First-principles data

fluorite-type cobalt disilicide (space group Fm3̄m, #225) / PBE / near-Fermi-level density of states (DOS, window half-width ≈ 0.2 eV): 0.350 states/eV per atom / mean Fermi velocity ⟨v_F⟩: 7.348 10⁵ m/s
BaGe (barium monogermanide) (space group Cmcm, #63) / PW91 / near-Fermi-level density of states (DOS, window half-width ≈ 0.2 eV): 0.306 states/eV per atom
AlAu₂Ti (space group Fm3̄m, #225) / r²SCAN / near-Fermi-level density of states (DOS, window half-width ≈ 0.2 eV): 0.456 states/eV per atom / mean Fermi velocity ⟨v_F⟩: 4.921 10⁵ m/s
antiperovskite MgCNi₃, external pressure of 3 GPa / LDA / near-Fermi-level density of states (DOS, window half-width ≈ 0.2 eV): 0.838 states/eV per atom
Ni₂HfSi₂ (space group I4/mmm, #139) / LDA / near-Fermi-level density of states (DOS, window half-width ≈ 0.2 eV): 0.509 states/eV per atom
fcc Ir (space group Fm-3m) / PBE / near-Fermi-level density of states (DOS, window half-width ≈ 0.2 eV): 0.911 states/eV per atom / mean Fermi velocity ⟨v_F⟩: 7.913 10⁵ m/s / polarization-averaged intraband plasma energy: 10.74 eV / orientation-averaged ρλ product: 3.681 10⁻¹⁶ Ω m² / polycrystalline shear modulus in the Voigt-Reuss-Hill approximation: 207.6 GPa / VRH Young's modulus: 517.4 GPa; vs expt.: shear modulus 209 GPa (fcc), Young's modulus 520 GPa (fcc); Ir (Fm-3m): product of resistivity and mean free path 3.8 10⁻¹⁶ Ω m² (film, 295 K, by Fuchs' model, Fuchs-Sondheimer fit of resistivity against thickness)
fluorite-type lutetium dihydride (space group Fm3̄m, #225), external pressure of 4 GPa / LDA / near-Fermi-level density of states (DOS, window half-width ≈ 0.2 eV): 0.188 states/eV per atom / mean Fermi velocity ⟨v_F⟩: 7.193 10⁵ m/s / polarization-averaged intraband plasma energy: 5.229 eV / orientation-averaged ρλ product: 13.22 10⁻¹⁶ Ω m²
LaB₆ (lanthanum hexaboride) (space group Pm3̄m, #221), under uniaxial strain of +3% in the [001] direction / PBEsol / near-Fermi-level density of states (DOS, window half-width ≈ 0.2 eV): 0.136 states/eV per atom / energy relative to the unstrained structure: 12.89 meV per atom / longitudinal stress in uniaxial tension (+) or compression (−): 13.41 GPa
A15 PtV₃ (space group Pm3̄n, #223) / revPBE / near-Fermi-level density of states (DOS, window half-width ≈ 0.2 eV): 1.375 states/eV per atom
TiGe₃ (space group I4/mmm, #139), in the unit cell of TiGa₃ / r²SCAN / near-Fermi-level density of states (DOS, window half-width ≈ 0.2 eV): 0.529 states/eV per atom / mean Fermi velocity ⟨v_F⟩: 4.986 10⁵ m/s
LiIn (space group Pm-3m), on the lattice of LiAg / PBEsol / near-Fermi-level density of states (DOS, window half-width ≈ 0.2 eV): 0.223 states/eV per atom / mean Fermi velocity ⟨v_F⟩: 13.23 10⁵ m/s / polarization-averaged intraband plasma energy: 8.367 eV / orientation-averaged ρλ product: 9.704 10⁻¹⁶ Ω m²
ScAuGe (space group P63mc) / SCAN (remark: doubtful) / near-Fermi-level density of states (DOS, window half-width ≈ 0.2 eV): 0.135 states/eV per atom